Simulation summary

Crystal & Space group & Theory & Volume [Å3/atom] & expt. \\
\hline
NaSbTe2 & P4/mmm & PET-OMat-S (machine-learned potential) & 30.7 & - \\
rock-salt SiC & Fm-3m & DFT-PBE & 8.4 & SiC (24-layer polytype, R3m): volume = 10.37 Å³/atom (diffraction) \\